Simulation summary

The neutral Se vacancy (site 7 of 8) in Nb2WMoSe8 (niobium tungsten molybdenum selenide) (space group No. 156) (periodic cell with 36 atoms) was studied in rMS-RPBEl, where its N(E) within ~0.4 eV of E_F equals 0.368 states/eV per atom. A (110) film of IrCoCuAl (about 8 Å thick) was studied in PBEsol+DMFT, where its largest paramagnetic-state d-shell local moment at long times equals 1.400 μ_B, its largest instantaneous d-shell moment m_inst equals 1.756 μ_B and its m*/m_band equals 3.421. Ge-site Zn in V5B2Ge (space group No. 69) (substituted fraction x = 1/4) was studied in DFT-HSE06, where its N(E) within ~0.4 eV of E_F equals 0.357 states/eV per atom. Within DFT-r2SCAN, CaMgS2 (calcium magnesium sulfide) (space group No. 63) is found to have a volume per atom of 22.3 Å³ per atom. intermetallic Nb6PtAl (space group No. 200) was studied in DFT-r2SCAN, where its N(E) within ~0.4 eV of E_F equals 1.124 states/eV per atom. Within DFT-PBEsol, the (10-10) facet of KBiTe2 (potassium bismuth telluride) (space group No. 166) (7.8 Å thick film) is found to have an E_vac − E_F of 4.13 eV. Within DFT-HSE06, Co-site Al in intermetallic LaCo2 (space group No. 227) (substituted fraction x = 1/16) (remark: doubtful: the cells may be in different spin or electronic states, so their differences needn't come from the stated change) is found to have a substitutional energy of -2.49 eV. Within DFT-HSE06, Pt-site Li in K3PtH5 (potassium platinum hydride) (space group No. 127) (substituted fraction x = 1/4) (remark: doubtful: it includes the strain energy of another functional's geometry) is found to have a substitutional energy of 4.00 eV. A neutral Al-on-Ge antisite in Y3Al4Ge2 (space group P31m) (27-atom cell, from the pure elements) was studied in DFT-PBEsol, where its energy of formation equals 0.93 eV. Within DFT-r2SCAN, LaPtAlSi2 (lanthanum platinum aluminum silicide) (space group No. 107) is found to have a N(E) within ~0.4 eV of E_F of 0.314 states/eV per atom. Sc3AsSe2 (space group No. 12) was studied in HSE03, where its volume per atom equals 20.3 Å³ per atom. The neutral Fe vacancy in intermetallic Fe3Ir (space group No. 166) (Fe-rich environment, 32 atoms per supercell) was studied in DFT-PBEsol, where its energy of formation equals 1.99 eV. In3GaP3Sb (space group Amm2) was studied in DFT (LDA) (remark: doubtful: it includes the strain energy of another functional's geometry), where its E_f equals -0.19 eV/atom. an intermetallic Pt2Ag3(101) slab (space group No. 139) (5.5 Å thick film) was studied in DFT-HSE06, where its theoretical VBM–CBM gap equals 0.00 eV. Within HSE03, Hf4SSe3Te4 (space group No. 6) is found to have a N(E) within ~0.4 eV of E_F of 0.090 states/eV per atom. Within MS0, ZrTi2WN2 (zirconium titanium tungsten nitride) (space group No. 38) (remark: doubtful: it includes the strain energy of another functional's geometry) is found to have an E_f of -0.99 eV/atom. Rb3ZnH5 (rubidium zinc hydride) (space group No. 140) was studied in DFT-HSE06, where its theoretical largest E_g near the Fermi energy equals 4.318 eV and its theoretical gap between the highest occupied and lowest unoccupied levels equals 4.318 eV. Within SevenNet-0 (machine-learned potential), intermetallic Mg6Sc6Zr2Ti (space group No. 69) is found to have a Debye temperature from elastic constants of 246.1 K. Vanadium-site Ti in VCrB2 (vanadium chromium boride) (space group No. 38) (substituted fraction x = 1/7) was studied in DFT-PBEsol, where its substitutional energy equals -0.18 eV. Within DFT-PBEsol, a film, in (10-11) orientation, of intermetallic CoNi2Al2 (thickness ≈ 9 Å, indices referred to the ordered cell, Si substituted for the outermost Al) is found to have a theoretical VBM–CBM gap of 0.00 eV. a Pt5PdGe2Si(010) slab (space group No. 38) (22.8 Å thick film) was studied in DFT-r2SCAN, where its mean distance to the closest neighbouring atom equals 2.470 Å, its film thickness measured between the outermost atomic centers equals 21.19 Å and its shortest interatomic distance d_min equals 2.393 Å. Within DFT (LDA), YNbSi (yttrium niobium silicide) (space group No. 129) is found to have a N(E) within ~0.2 eV of E_F of 1.050 states/eV per atom. Hf-site Ta in hafnium digermanide (space group No. 15) (substituted fraction x = 1/10) was studied in DFT-PBEsol, where its substitutional energy equals 1.39 eV. Gd7RuI12 (gadolinium ruthenium iodide) (space group No. 148) was studied in DFT-PBEsol, where its bulk elastic modulus equals 12 GPa. The (110) surface of CdSnSb2 (space group I-42d) (13.8 Å film) was studied in SCAN+rVV10, where its E_vac − E_CBM equals 4.50 eV. Within PET-OMat-S (machine-learned potential), intermetallic La3Ni4Ga2 (space group No. 12) is found to have a volume per atom of 19.8 Å³ per atom. When La3Ni4Ga2 (C2/m) is measured, the volume is 19.89 Å³/atom (diffraction). a Cd3Hg2S2Te3(11-20) slab (space group No. 160) (8.8 Å thick film) was studied in HISS, where its valence band maximum below the vacuum level equals 6.06 eV. The (010) surface of SmNbO4 (space group C2/c) (5.5 Å film) was studied in MACE-MPA-0 (machine-learned potential), where its E_surf equals 0.97 J/m^2. Within TM, intermetallic MgTaPd6 (space group No. 123) is found to have a N(E) within ~0.4 eV of E_F of 0.541 states/eV per atom. The (001) surface of TaRh2 (space group Cmcm) (5.8 Å film) was studied in DFT-HSE06 (remark: doubtful: it includes the strain energy of another functional's geometry), where its E_surf equals 2.69 J/m^2. Within PET-MAD-S 1.6 (machine-learned potential), AgPSe (space group No. 62) is found to have an E_f of -0.09 eV/atom. Within MS-PBEl, cubic praseodymium orthoaluminate is found to have a volume per atom of 10.7 Å³ per atom. When PrAlO3 (R-3c) is measured, the volume is 10.78 Å³/atom (diffraction).